{"formula": "paraelectric LiNbO3", "sg": "R-3c", "case": "at 9 GPa", "xc": "PBEsol", "a [Å]": 5.096, "c lattice constant [Å]": 13.41, "calculated density [g/cm³]": 4.886, "average nearest-neighbor distance ⟨d_NN⟩ [Å]": 1.904, "minimum first-shell distance around Li [Å]": 1.890, "longest Li–X distance (X = first-shell neighbor) [Å]": 1.890, "lab value": "LiNbO3 (R-3c) at ambient pressure: a = 5.138, c = 13.499 Å (diffraction); LiNbO3 (ilmenite, R3c) at ambient pressure: density 4.628 g/cm³ (single crystal)"}
{"formula": "Mg2PbI6", "sg": "R3m", "xc": "PBE+D3(BJ)", "a [Å]": 4.228, "c lattice constant [Å]": 62.79, "calculated density [g/cm³]": 5.212, "average nearest-neighbor distance ⟨d_NN⟩ [Å]": 3.027, "minimum first-shell distance around I [Å]": 2.940, "longest I–X distance (X = first-shell neighbor) [Å]": 3.200}
{"formula": "Ti2CO2", "sg": "I-4m2", "case": "(110) in-plane biaxial strain of -2.4%", "xc": "PBE+D3(BJ)", "a [Å]": 3.268, "c lattice constant [Å]": 11.43, "calculated density [g/cm³]": 3.807, "average nearest-neighbor distance ⟨d_NN⟩ [Å]": 1.877, "minimum first-shell distance around Ti [Å]": 1.838, "longest Ti–X distance (X = first-shell neighbor) [Å]": 2.035}
{"formula": "ordered W0.5Mo0.5STe", "sg": "P-6m2", "case": "under 6 GPa pressure", "xc": "PBE+D3(BJ)", "a [Å]": 3.242, "c lattice constant [Å]": 12.37, "calculated density [g/cm³]": 8.836, "average nearest-neighbor distance ⟨d_NN⟩ [Å]": 2.541, "minimum first-shell distance around Mo [Å]": 2.663, "longest Mo–X distance (X = first-shell neighbor) [Å]": 2.663}
{"formula": "ordered Cd0.5Zn0.5Te", "sg": "R3m", "case": "(0001) in-plane biaxial strain of -3.6%", "xc": "PBE", "a [Å]": 4.356, "c lattice constant [Å]": 22.82, "calculated density [g/cm³]": 5.751, "average nearest-neighbor distance ⟨d_NN⟩ [Å]": 2.697, "minimum first-shell distance around Cd [Å]": 2.790, "longest Cd–X distance (X = first-shell neighbor) [Å]": 2.837}
{"formula": "PtHfGe2", "sg": "Pmn21", "case": "(001) in-plane biaxial strain of -2%", "xc": "r²SCAN", "a [Å]": 3.728, "b [Å]": 5.685, "c lattice constant [Å]": 6.603, "calculated density [g/cm³]": 12.31, "average nearest-neighbor distance ⟨d_NN⟩ [Å]": 2.618, "minimum first-shell distance around Ge [Å]": 2.594}
{"formula": "Mo2VSi6", "sg": "Fmmm", "xc": "PBE", "a [Å]": 4.523, "b [Å]": 7.855, "c lattice constant [Å]": 13.54, "calculated density [g/cm³]": 5.678, "average nearest-neighbor distance ⟨d_NN⟩ [Å]": 2.589, "minimum first-shell distance around V [Å]": 2.579}
{"formula": "T2-V5B2Si", "case": "(001) in-plane biaxial strain of -2%", "xc": "r²SCAN", "a [Å]": 5.643, "c lattice constant [Å]": 10.83, "calculated density [g/cm³]": 5.863, "average nearest-neighbor distance ⟨d_NN⟩ [Å]": 2.151, "minimum first-shell distance around V [Å]": 2.208, "longest V–X distance (X = first-shell neighbor) [Å]": 2.708, "lab value": "unstrained V5B2Si (T2, I4/mcm): a = 5.81, c = 10.79 Å (X-ray powder diffraction)"}
{"formula": "ZrCu", "sg": "Cm", "case": "(010) in-plane biaxial strain of +3%", "xc": "PBE", "a [Å]": 6.737, "b [Å]": 8.019, "c lattice constant [Å]": 5.520, "calculated density [g/cm³]": 7.108, "average nearest-neighbor distance ⟨d_NN⟩ [Å]": 2.641, "minimum first-shell distance around Cu [Å]": 2.537, "lab value": "unstrained ZrCu (amorphous): density 7.3 g/cm³"}
{"formula": "ordered ZnS0.6Se0.4", "sg": "Cm", "xc": "r²SCAN", "a [Å]": 12.89, "b [Å]": 3.889, "c lattice constant [Å]": 9.525, "calculated density [g/cm³]": 4.646, "average nearest-neighbor distance ⟨d_NN⟩ [Å]": 2.356, "angle between the a and c axes of the conventional cell [°]": 119.5}
{"formula": "AlB2N3", "sg": "Cmc21", "case": "(010) in-plane biaxial strain of -0.8%", "xc": "r²SCAN", "a [Å]": 2.701, "b [Å]": 14.66, "c lattice constant [Å]": 4.327, "calculated density [g/cm³]": 3.511, "average nearest-neighbor distance ⟨d_NN⟩ [Å]": 1.608, "minimum first-shell distance around B [Å]": 1.561}
{"formula": "Al8Ga8Co7Hf6", "sg": "Fm-3m", "xc": "PBE", "a [Å]": 12.00}
{"formula": "berlinite aluminum phosphate", "case": "(0001) in-plane biaxial strain of -2%", "xc": "PBE", "a [Å]": 4.955, "c lattice constant [Å]": 11.25, "calculated density [g/cm³]": 2.540, "average nearest-neighbor distance ⟨d_NN⟩ [Å]": 1.584, "minimum first-shell distance around P [Å]": 1.549, "longest P–X distance (X = first-shell neighbor) [Å]": 1.550, "lab value": "unstrained AlPO4 (trigonal, P3121): density 2.56 g/cm³ (single crystal, 298 K); unstrained AlPO4 (α-quartz structure, P3121): a = 4.927, c = 10.918 Å (173 K, diffraction)"}
{"formula": "Co8EuP5", "sg": "Pmmn", "xc": "PBE+U", "a [Å]": 3.538, "b [Å]": 10.49, "c lattice constant [Å]": 9.259}
{"formula": "AlGa2As2Sb", "sg": "P3m1", "case": "uniaxial [11-20] strain of +0.5%", "xc": "r²SCAN", "a [Å]": 4.122, "c lattice constant [Å]": 10.11, "calculated density [g/cm³]": 4.875, "average nearest-neighbor distance ⟨d_NN⟩ [Å]": 2.486, "minimum first-shell distance around Ga [Å]": 2.448, "longest Ga–X distance (X = first-shell neighbor) [Å]": 2.581}
{"formula": "barium zirconate", "sg": "P63/mmc", "xc": "PBEsol", "a [Å]": 5.973, "c lattice constant [Å]": 14.74, "calculated density [g/cm³]": 6.051, "average nearest-neighbor distance ⟨d_NN⟩ [Å]": 2.220, "minimum distance from Zr to any other atom [Å]": 2.028, "lab value": "BaZrO3 (perovskite type, Pm-3m): density 6.232 g/cm³ (X-ray cell volume)"}